Formula & Symmetry & System & Functional & Remark & Result & measured \\
\hline
monoclinic TiV$_{3}$O$_{8}$ & P2/m & - & AM05 & - & magnetic moment 0.2 μB/atom & - \\
SnSi2O6 & C2 & +1.5% biaxial strain in the (001) plane, other dimensions held & HSE06@PBE & - & computed smallest direct gap 5.420 eV & - \\
γ-CuI & F-43m & -2.25% biaxial strain in the (111) plane, other dimensions held & DFT (r2SCAN) & - & hole mass (harmonic mean over directions) 0.505 m_e; energy relative to the unstrained cell 9.580 meV/atom; mean in-plane stress, positive in tension -2.538 GPa & unstrained CuI (F-43m): hole mass 1.4 m_e (from emission band temperature shift, exciton-electron collision emission) \\
tetragonal RuNiGe$_{2}$ & P4/mmm & - & SevenNet-0 (machine-learned potential) & without LO-TO splitting & highest zone-center phonon 188 cm-1 & - \\
orthorhombic VNbO$_{4}$ & Cmmm & ferromagnetically ordered & HSE03 & - & computed band gap 0.0 eV & - \\
trigonal GeZr$_{3}$C$_{3}$Sn & P3m1 & 6 GPa & DFT (PBEsol) & - & density 6.098 g/cm³; mean distance to the nearest neighbour 2.235 Å; mean distance from the Zr site to its first shell of neighbours 2.208 Å & - \\
SnGe2O6 & C222 & at 2.5 GPa & HSE06@PBE & - & computed band gap 4.6 eV & - \\
AlB5P6 & Amm2 & - & rev-vdW-DF2 & - & density of states within about 0.4 eV of the Fermi level 0.061 states/eV per atom & - \\
monoclinic C$_{2}$Si$_{3}$ & Cm & uniaxial strain ∥ [100]: -3.6% & Tersoff (force field) & - & energy relative to the unstrained cell 23.68 meV/atom; uniaxial stress, positive in tension -17.46 GPa & - \\
cubic LiSrTiH$_{6}$ & F$\bar{4}$3m & uniaxial strain ∥ [111]: -1% & DFT (PBEsol) & - & computed band gap 0.0 eV & - \\
rhombohedral Al$_{2}$SbAs & R3m & (0001) in-plane biaxial strain of -1.6% & HSE06@PBE & - & computed band gap 1.0 eV & - \\
rhombohedral GeSc$_{2}$S$_{2}$Te$_{2}$ & R3m & - & DFT-LDA & - & volume 24 Å³/atom & - \\
cubic Co$_{3}$Zn$_{2}$C & P4$_{3}$32 & - & DFT (PBE) & - & lattice constant a 6.296 Å & - \\
cubic Na$_{2}$KScF$_{6}$ & Fm$\bar{3}$m & - & DFT (PBEsol) & - & volume 17 Å³/atom & - \\
scheelite SrWO$_{4}$ & - & (001) in-plane biaxial strain of -3% & DFT (r2SCAN) & - & lattice constant a 5.283 Å; lattice constant c 12.26 Å; density 6.511 g/cm³; mean distance to the nearest neighbour 1.915 Å; shortest distance from W to its first shell of neighbours 1.791 Å; longest distance from W to its first shell of neighbours 1.791 Å & unstrained SrWO4 (tetragonal, I41/a): a = 5.405, c = 11.9 Å, density 6.372 g/cm³ (X-ray) \\
AgGaO2 & P63/mmc & on the lattice of AgAlO2 & DFT (PBEsol) & - & static dielectric constant 12 & - \\
trigonal Al$_{3}$PAs$_{2}$ & P3m1 & - & DFT (PBE) & - & transverse speed of sound in a polycrystal 3.620 km/s; elastic Debye temperature 423.1 K & - \\
orthorhombic OsSe$_{2}$ & Pnnm & - & PET-MAD-S 1.6 (machine-learned potential) & - & bulk modulus 166 GPa & - \\
hexagonal Ti$_{7}$Nb$_{2}$ & P$\bar{6}$m2 & - & DFT (PBE) & - & formation energy 0.0 eV/atom & - \\
hexagonal MgZnO$_{2}$ & P$\bar{6}$m2 & uniaxial strain ∥ [0001]: -0.8% & PET-OMAD-S (machine-learned potential) & without LO-TO splitting & highest zone-center phonon 499 cm-1 & - \\
trigonal Mg$_{2}$Zn$_{2}$S$_{3}$Se & P3m1 & (0001) in-plane biaxial strain of +0.8% & DFT (PBEsol) & - & strain normal to the (0001) plane -0.636 % & - \\
moissanite-6H (SiC) & - & - & DFT (PBE) & - & lattice constant a 3.095 Å; lattice constant c 15.19 Å; density 3.171 g/cm³; mean distance to the nearest neighbour 1.895 Å & a = 3.081, c = 15.11 Å (6H, ceramic, X-ray diffraction), density 3.2 g/cm³ (α (6H)) \\
cubic Au & Im$\bar{3}$m & - & DFT (PBE) & - & density of states at the Fermi level 0.303 states/eV per atom; mean Fermi velocity 13.67 10⁵ m/s; elastic constant C11 131.4 GPa; elastic constant C12 141.1 GPa; elastic constant C44 56.01 GPa & - \\
monoclinic MnZnS$_{2}$ & Cm & - & DFT (PBEsol) & - & shortest distance from Mn to its first shell of neighbours 2.300 Å; longest distance from Mn to its first shell of neighbours 2.367 Å & - \\
orthorhombic FeCoPtNi & Pmmm & (001) in-plane biaxial strain of +0.75% & WC & - & magnetic moment 1.4 μB/atom & unstrained Fe0.25Co0.25Ni0.25Pt0.25 (alloy, Fm-3m): saturation moment per atom 1.456 μB (50 K, isothermal magnetization curve) \\
In4SbAs3 & P3m1 & -1.6% biaxial strain in the (0001) plane & SevenNet-l3i5 (machine-learned potential) & - & energy relative to the unstrained cell 4.122 meV/atom; mean in-plane stress, positive in tension -1.346 GPa & - \\
AgLi7O4 & R-3m & - & DFT (PBEsol) & - & hole mass (harmonic mean over directions) 2.078 m_e & - \\
monoclinic WMoSe$_{2}$Te$_{2}$ & P2$_{1}$/m & (001) in-plane biaxial strain of -1.6% & PBE+D3(BJ) & - & volume 23 Å³/atom & - \\
rhombohedral Si$_{5}$C$_{3}$Ge$_{2}$ & R3m & 2.5 GPa & MACE-MPA-0 (machine-learned potential) & - & volume 14 Å³/atom & - \\
trigonal Ag$_{6}$Al$_{5}$GaO$_{12}$ & P$\bar{3}$1m & - & MACE-MPA-0 (machine-learned potential) & - & shear modulus (Hill average) 66.91 GPa; Young's modulus (Hill average) 175.5 GPa; elastic constant C11 261.6 GPa; elastic constant C12 87.25 GPa; elastic constant C13 67.65 GPa; elastic constant C33 461.4 GPa & - \\
tetragonal CaNaO$_{2}$ & P4/mmm & - & DFT (PBEsol) & - & elastic constant C13 39.12 GPa; elastic constant C33 168.7 GPa; elastic constant C44 20.81 GPa; Poisson's ratio (Hill average) 0.315; longitudinal speed of sound in a polycrystal 6.583 km/s; transverse speed of sound in a polycrystal 3.424 km/s & - \\
SrTi2B2O7 & R32 & on the lattice of SrAl2B2O7 & DFT (PBEsol) & - & largest spin moment on one atom 0.852 μB & - \\